Calculated properties

Crystal	Symmetry	Case	Functional	Remark	Result	experimental value
Sc₃TiSn₂N₂	P3m1	-	DFT-PBEsol	-	N(E) within ~0.2 eV of EF 0.385 states/eV per atom; isotropic shear modulus μ (Hill approximation) 84.43 GPa; Young's modulus E in the Hill approximation 207.1 GPa; single-crystal elastic constant C11 241.4 GPa; single-crystal elastic constant C12 77.86 GPa; single-crystal elastic constant C13 62.33 GPa	-
LaCe₂SnO	P4/mmm	-	PBEsol+U	-	N(E) within ~0.2 eV of EF 2.184 states/eV per atom; degree of spin polarisation around EF 35.94 %; highest spin magnetic moment among all atomic sites 0.565 Bohr magnetons	-
UAg2Si2	I4/mmm	-	HISS	-	N(E) within ~0.4 eV of EF 0.221 states/eV per atom; highest spin magnetic moment among all atomic sites 2.612 Bohr magnetons	-
MgCd3Te4	R3m	-	DD-RSH-CAM	-	theoretical smallest valence-to-conduction band gap at the same k-point 2.012 eV	-
Zn₂AlBiO₆	R3	-	DFT (r2SCAN)	-	median ħω of optical transitions 7.200 eV	-
Bi₂GeO₅	Cmc2₁	(100) biaxial strain, ε = +2%	PET-OMAD-S (machine-learned potential)	-	energy difference ΔE with respect to the unstrained lattice 3.542 meV per atom; average in-plane stress (σxx + σyy)/2 (tensile > 0) 1.895 GPa	-
Pr5P4S	Immm	-	PBEsol+U+SOC	-	N(E) within ~0.2 eV of EF 0.206 states/eV per atom; highest spin magnetic moment among all atomic sites 1.881 Bohr magnetons; largest orbital moment magnitude on any atom 1.498 Bohr magnetons	-
BaSr₂CaS₄	Cmmm	-	DFT (LDA)	-	theoretical smallest valence-to-conduction band gap at the same k-point 2.105 eV	-
Mg₄LaAl₃	P4/mmm	in the Mg₄LaGa₃ lattice	DFT-PBEsol	-	single-crystal elastic constant C33 104.3 GPa; single-crystal elastic constant C44 38.11 GPa; ν_VRH 0.282; polycrystalline longitudinal sound velocity 5.992 km/s; speed of sound (shear waves, polycrystal) 3.299 km/s; elastic-constant Debye temperature TD 389.9 K	-
BaMgCu	P4/nmm	+2% biaxial strain parallel to (001), zero out-of-plane strain	DFT-PBEsol	-	N(E) within ~0.2 eV of EF 0.792 states/eV per atom; average in-plane stress (σxx + σyy)/2 (tensile > 0) 0.878 GPa	-
ZrTiGe	P-62m	under 15 GPa pressure	vdW-DF2	-	N(E) within ~0.2 eV of EF 0.672 states/eV per atom	-
fluorite-type SiO2	Fm-3m	-	DFT (LDA)	-	average volume per atom 7.7 Å3/atom	SiO2 (P3221): volume = 12.55 Å³/atom (diffraction)
Co4RhNiAl6	Imm2	+0.5% uniaxial strain along [001]	DFT-PBEsol	-	a-axis length 4.050 Å; unit-cell parameter b 5.689 Å; c lattice constant 12.21 Å; D_calc 6.602 g/cm³; average distance from each atom to its closest neighbor 2.453 Å; shortest Rh–neighbor distance in the first coordination shell 2.501 Å	-
SrCuBi	P4/nmm	-	DFT (r2SCAN)	-	average volume per atom 27.2 Å3/atom	-
TiV₆Mn₂	C2/m	-	r²SCAN+rVV10	-	average volume per atom 12.7 Å3/atom	-
PtPd2Cu9	P4/mmm	-3% uniaxial strain along [100], other dimensions held	EAM (force field)	-	energy difference ΔE with respect to the unstrained lattice 5.611 meV per atom; uniaxial stress (tension positive) -5.133 GPa	-
ScSeCl	Pmmn	-	DFT (LDA)	doubtful	CBM effective mass 0.78 m_e	-
ordered Sn₀.₁₂₅Si₀.₈₇₅C	R3m	+2% biaxial strain parallel to (0001), zero out-of-plane strain	DFT-PBEsol	-	CBM effective mass 0.55 m_e	-
Li₂WF₆	P-31c	-	DFT-PBEsol	doubtful: the average over energy may be far from the value at the Fermi level itself, and can even change the other way	N(E) within ~0.4 eV of EF 0.923 states/eV per atom	-
ordered Tl₂S₀.₅Se₀.₅	C2/m	-	HSE03	-	theoretical E_gap 0.00 eV	-
ordered HfSe₁.₇₅Te₀.₂₅	P3m1	-	N12	-	N(E) within ~0.4 eV of EF 0.189 states/eV per atom	-
VSi₄	Im-3m	-	MACE-MPA-0 (machine-learned potential)	-	polycrystalline longitudinal sound velocity 7.289 km/s; speed of sound (shear waves, polycrystal) 3.890 km/s; elastic-constant Debye temperature TD 515.4 K	-
WO3	P-421m	-	DFT-PBEsol	-	average volume per atom 13.9 Å3/atom	WO3 (P21/c): volume = 13.22 Å³/atom (diffraction)
K₅AuO₂Se	P4/mmm	-	MACE-MPA-0 (machine-learned potential)	-	average volume per atom 29.0 Å3/atom	-
murdochite-type Mg₆MnO₈	-	ε_[001] = -1%, uniaxial	BEEF-vdW	-	magnetic moment per atom 0.20 μB per atom	-
SnAu	Pm-3m	-	DFT-PBEsol	-	bulk elastic modulus 93 GPa	-
MgBe4SSe4	R3m	-	DFT (r2SCAN)	-	theoretical E_gap 2.61 eV	-
Hf₂Zr₂SSe₇	P3m1	(0001) biaxial strain, ε = -1.5%	r²SCAN+rVV10	-	a-axis length 3.698 Å; c lattice constant 24.81 Å; D_calc 6.355 g/cm³; average distance from each atom to its closest neighbor 2.646 Å; shortest Hf–neighbor distance in the first coordination shell 2.541 Å; longest Hf–X distance (X = first-shell neighbor) 2.668 Å	-
MgLaNi₂Sb₂	P-3m1	-	DFT-PBEsol	-	average volume per atom 19.7 Å3/atom	-
MnNi₅	P-62m	(0001) biaxial strain, ε = -2.25%	HSE12s	-	N(E) within ~0.2 eV of EF 0.324 states/eV per atom; degree of spin polarisation around EF -36.31 %; highest spin magnetic moment among all atomic sites 4.302 Bohr magnetons	-
Ba₂MnZn₂As₂O₂	I4/mmm	ferromagnetic order	WC	-	N(E) within ~0.4 eV of EF 0.290 states/eV per atom; degree of spin polarisation around EF -66.56 %; highest spin magnetic moment among all atomic sites 3.818 Bohr magnetons	-
CsDyS₂	R-3m	in the CsLuS₂ lattice	hybrid DFT (HSE06)	-	magnetic moment per atom 1.25 μB per atom	-